Within PBE+U, Mg<sub>2</sub>CrMnF<sub>10</sub> (No. 14) is found to have a lattice parameter a of 7.674 Å, a b-axis lattice constant of 6.116 Å, a c lattice constant of 8.530 Å and an angle β between the conventional lattice vectors a and c of 116.3 °.
Within AM05, ordered In<sub>0.5</sub>Ga<sub>0.5</sub>S<sub>0.5</sub>Te<sub>0.5</sub> (No. 6) ((001) in-plane biaxial strain of +0.8%) is found to have a calculated electronic band gap of 1.04 eV.
Within GGA-PBEsol, Li<sub>2</sub>AgSn (No. 216) is found to have a minimum optical phonon frequency ω<sub>min</sub> at the Γ point (imaginary modes negative) of 127.4 cm-1.
2H-silicon carbide (initially wurtzite) was studied in LAK (remark: doubtful: it includes the strain energy of another functional's geometry), where its relative energy E<sub>rel</sub> (reference: R3m structure) equals 4.51 meV per atom.
Within DFT-LDA, AgCuMn<sub>2</sub>Sb<sub>2</sub> (No. 115) is found to have a magnetization M of 0.00 μ_B/atom.
Within PET-OMat-S (machine-learned potential), InGa5P3Sb3 (Cm) is found to have a B<sub>0</sub> of 53 GPa.
ordered In<sub>0.5</sub>Ga<sub>0.5</sub>P<sub>0.5</sub>As<sub>0.5</sub> (No. 25) was studied in GGA-PBEsol, where its calculated smallest valence-to-conduction band gap at the same k-point equals 0.261 eV.
ordered MoS<sub>0.5</sub>Se<sub>0.5</sub>Te (No. 187) (P-6m2 atomic arrangement with 14% mixed pairs) was studied in PET-OMat-S (machine-learned potential) (remark: doubtful: it includes the strain energy of another functional's geometry), where its energy difference ΔE with respect to the P3m1 ordered configuration equals -0.575 meV per atom.
HfTa<sub>2</sub>MoC<sub>4</sub> (No. 160) was studied in GGA-PBEsol, where its density of states within about 0.2 eV of the Fermi energy equals 0.317 states/eV per atom.
Within MACE-MPA-0 (machine-learned potential), tetragonal cesium superoxide (at 6 GPa) (remark: without LO-TO splitting) is found to have a highest-frequency Γ mode without LO–TO splitting of 1206 cm-1. In experiments on CsO2 (I4/mmm) at ambient pressure, the highest zone-centre phonon is 1136 cm⁻¹ (single crystal, Raman).
antifluorite dirhodium phosphide (lattice fixed to that of Rh<sub>2</sub>As) was studied in MACE-MPA-0 (machine-learned potential), where its VRH shear modulus G equals 66.98 GPa, its isotropic Young's modulus in the Voigt–Reuss–Hill (VRH) scheme equals 173.7 GPa, its stiffness matrix element C11 equals 305.0 GPa, its stiffness matrix element C12 equals 61.13 GPa, its stiffness matrix element C44 equals 43.80 GPa and its ν<sub>VRH</sub> equals 0.297.
GdFePt (No. 74) was studied in PET-OMat-S (machine-learned potential), where its VRH shear modulus G equals 54.71 GPa and its isotropic Young's modulus in the Voigt–Reuss–Hill (VRH) scheme equals 143.5 GPa.
purple gold (AuAl<sub>2</sub>) was studied in MS2, where its density of states within about 0.2 eV of the Fermi energy equals 0.298 states/eV per atom and its average Fermi velocity equals 11.11 10⁵ m/s.
Ti<sub>2</sub>VTa<sub>2</sub>C<sub>5</sub> (No. 166) ((0001) in-plane biaxial strain of +1.5%) was studied in GGA-PBE, where its calculated electronic band gap equals 0.00 eV.
Within r²SCAN, L12 NbRh<sub>3</sub> is found to have a minimum optical phonon frequency ω<sub>min</sub> at the Γ point (imaginary modes negative) of 147.6 cm-1.
rock-salt titanium nitride (No. 225) (+2% (110) biaxial strain, out-of-plane dimension fixed) was studied in LAK, where its density of states within about 0.2 eV of the Fermi energy equals 0.417 states/eV per atom and its average Fermi velocity equals 7.177 10⁵ m/s.
Within GGA-PBE, PtCu<sub>2</sub> (No. 164) ((0001) in-plane biaxial strain of +1%) (remark: without LO-TO splitting) is found to have a highest-frequency Γ mode without LO–TO splitting of 234 cm-1.
Ta<sub>3</sub>WSi<sub>2</sub> (No. 5) (shear strain of +3.6% between the [001] and [010] directions) was studied in r²SCAN, where its average nearest-neighbour interatomic distance equals 2.560 Å, its d<sub>min</sub>(W–first shell) equals 2.526 Å and its distance from W to its farthest first-shell neighbor equals 3.309 Å.
ScSbSe<sub>2</sub>Te (No. 160) was studied in r2SCAN+rVV10, where its cell volume per atom equals 27.4 Å^3/atom.
Ba<sub>2</sub>OsInO<sub>6</sub> (No. 225) was studied in MACE-MPA-0 (machine-learned potential) (remark: not the ground state), where its VRH shear modulus G equals 65.38 GPa, its isotropic Young's modulus in the Voigt–Reuss–Hill (VRH) scheme equals 168.3 GPa, its stiffness matrix element C11 equals 218.6 GPa, its stiffness matrix element C12 equals 88.21 GPa, its stiffness matrix element C44 equals 65.52 GPa and its ν<sub>VRH</sub> equals 0.287.
ordered Hf<sub>0.25</sub>Zr<sub>0.75</sub>O<sub>2</sub> (No. 25) (+1.6% (100) biaxial strain, out-of-plane dimension fixed) was studied in HSE06@PBE, where its calculated smallest valence-to-conduction band gap at the same k-point equals 6.177 eV.
Within GGA-PBEsol, YAg<sub>2</sub>B<sub>2</sub>C (No. 139) is found to have a product of resistivity and electron mean free path in the ab plane of 13.66 10⁻¹⁶ Ω m², a c-axis resistivity–mean free path product of 16.77 10⁻¹⁶ Ω m², a ν<sub>VRH</sub> of 0.339, an aggregate compressional wave velocity V<sub>P</sub> of 5.608 km s⁻¹, a S-wave velocity of the polycrystalline material of 2.766 km s⁻¹ and a Debye temperature from elastic constants of 389.9 K.
OsPAs (No. 31) (at 4 GPa) was studied in MACE-MPA-0 (machine-learned potential), where its cell volume per atom equals 15.7 Å^3/atom.
Within EAM (force field), Fe<sub>2</sub>CoCu (No. 65) is found to have a VRH shear modulus G of 41.38 GPa, an isotropic Young's modulus in the Voigt–Reuss–Hill (VRH) scheme of 112.3 GPa, a ν<sub>VRH</sub> of 0.357, an aggregate compressional wave velocity V<sub>P</sub> of 4.733 km s⁻¹, a S-wave velocity of the polycrystalline material of 2.231 km s⁻¹ and a Debye temperature from elastic constants of 329.3 K.